r2SCAN+SOC predicts that Sb substituting for Se (site 2 of 5) in Nb2Mo2S3Se5 (P3m1) (1 in 15) has a D(E) averaged from about 0.4 eV below to about 0.4 eV above EF of 0.560 states/eV per atom.

HSE06 predicts that a neutral zirconium-site vacancy in Cr2Zr2HfN5 (C2/m) (30-atom supercell, referenced to the pure elements) (remark: doubtful: it includes the strain energy of another functional's geometry) has an E_form of 2.15 eV.

optB88-vdW predicts that LaH2I (R-3m) has a hole effective mass (harmonic mean over directions) of 0.527 mₑ.

optB86b-vdW gives a (001)-oriented surface of CoGe (Pnma) (12.1 Å thick film) a D(E) averaged from about 0.2 eV below to about 0.2 eV above EF of 0.761 states/eV per atom.

PBEsol predicts that neutral interstitial antimony in ordered Ca4Sb2.5P0.5 (I-4) (28-atom supercell, referenced to the pure elements) has an E_form of 0.40 eV.

PBEsol gives a (100)-oriented surface of ordered HgSe0.4Te0.6 (I-4m2) (9.0 Å thick film) a valence band maximum below the vacuum level of 4.99 eV.

r2SCAN+rVV10 predicts that a (001)-oriented surface of NiCo2 (I41/amd) (10.3 Å thick film) has an E_vac − EF of 4.62 eV.

HSE06 predicts that CdSr2PAs (Cmc21) has a computed energy band gap of 1.35 eV.

PBEsol predicts that a neutral aluminum-site vacancy (next to 12 Al) in Al7Ti (Fm-3m) (supercell of 32 atoms) has a D(E) averaged from about 0.4 eV below to about 0.4 eV above EF of 0.596 states/eV per atom.

PET-OMat-S (machine-learned potential) predicts that a (110)-oriented surface of NbTi2CN2 (I4mm) (4.3 Å thick film) has a γ_surf of 1.26 J/m2.

HSE06 predicts that selenium at the gallium position in hexagonal GaP (Se doping level: 4.17%) has a computed largest energy gap near the Fermi level of 0.601 eV, a computed gap between the highest occupied and lowest unoccupied levels of 0.000 eV, a net magnetic moment of the simulation cell (spin only) of 1 μ_B and a maximum local spin moment of 0.207 μ_B. Measurements on GaP (P63mc) find a band gap of 2.19 eV (nanostructure, film, 10 K, photoluminescence excitation).

r²SCAN gives a neutral magnesium-site vacancy (site 3 of 3) in In6Mg6Sr (C2/m) (supercell of 26 atoms) a D(E) averaged from about 0.4 eV below to about 0.4 eV above EF of 0.398 states/eV per atom.

PET-OMat-S (machine-learned potential) gives La2CuO4 (Cmce) a volume per atom of 13.9 Å3/atom. As measured, it has a volume of 13.63 Å³/atom (diffraction).

LDA gives the neutral boron interstitial in Cu10ZrSc (Pmmm) (24-atom supercell, referenced to the pure elements) (remark: doubtful: it includes the strain energy of another functional's geometry) an E_form of 0.35 eV.

PBEsol predicts that a (010)-oriented surface of Ga3NPSb (Cm) (5.6 Å thick film) has a valence band maximum below the vacuum level of 5.14 eV.

PBEsol gives Bi4ZnMgSr2 (I-4m2) a C44 of 22.36 GPa, a Poisson's ratio (Hill) of 0.227, an aggregate compressional wave velocity VP of 2.983 km s⁻¹, a transverse acoustic velocity vT in polycrystalline form of 1.773 km s⁻¹ and a Debye temperature from elastic wave velocities of 189.0 K.

PET-OMat-S (machine-learned potential) gives VTa5Si2 (P-4m2) a ΔEf of -0.27 eV atom⁻¹.

BEEF-vdW predicts that nitrogen at the carbon position (site 7 of 8) in TaSi7C8 (R3m) (N doping level: 12.5%) has a D(E) averaged from about 0.4 eV below to about 0.4 eV above EF of 0.113 states/eV per atom.

HSE06 gives MnCr5Si2 (P-4m2) a D(E) averaged from about 0.4 eV below to about 0.4 eV above EF of 0.484 states/eV per atom.

PET-OMAD-S (machine-learned potential) predicts that Mo7V5 (C2/m) (remark: without LO-TO splitting) has a top zone-centre optical mode of 296 cm^-1.

r²SCAN predicts that a (001)-oriented surface of PdPt2Ta (Pmmn) (14.5 Å thick film) has an E_vac − EF of 5.12 eV.

HSE12 predicts that a (001)-oriented surface of Cu5CoY6 (Immm) (21.6 Å thick film) (remark: doubtful: it includes the strain energy of another functional's geometry) has a γ_surf of 1.12 J/m2.

LDA predicts that a freestanding sheet of VTaSnS6 (Cm) (1L) (remark: doubtful: it includes the strain energy of another functional's geometry) has a ΔEf of -0.83 eV atom⁻¹.

PBEsol gives In2GaP2Sb (Cm) a computed energy band gap of 0.00 eV.

PBEsol+D3(BJ) predicts that the (100) surface of Ga5P2As2Sb (C2) (8.9 Å film) has a CBM depth below vacuum of 3.82 eV.

r2SCAN+rVV10 predicts that a (100)-oriented surface of Al4NiLa2Ge2 (I4/mmm) (6.3 Å thick film) has a computed energy band gap of 0.00 eV.

HSE06 gives a (10-10)-oriented surface of NaClF2 (R-3m) (7.5 Å thick film) a valence band maximum below the vacuum level of 7.76 eV.

PBEsol predicts that a neutral molybdenum antisite on the aluminum site (4-fold site) in Al6Cu2Mo (P-3m1) (supercell of 36 atoms) (remark: doubtful: the cell's symmetry or starting geometry may have kept it from a lower structure) has a D(E) averaged from about 0.4 eV below to about 0.4 eV above EF of 0.467 states/eV per atom.

PBEsol gives a (100)-oriented surface of SnLaO (P4/nmm) (6.1 Å thick film) a γ_surf of 0.69 J/m2.

PBEsol gives a neutral palladium-site vacancy in PdBi2 (Fm-3m) (24-atom supercell, Pd-rich conditions) an E_form of 1.25 eV.

SevenNet-l3i5 (machine-learned potential) predicts that Al2Cu3Co2 (R3m) has a ΔEf of -0.01 eV atom⁻¹.

HSE06 gives a (100)-oriented surface of NiPt8 (I4/mmm) (4.1 Å thick film) a D(E) averaged from about 0.2 eV below to about 0.2 eV above EF of 0.625 states/eV per atom, a degree of spin polarisation around EF of -45.47 % and a maximum local spin moment of 1.389 μ_B.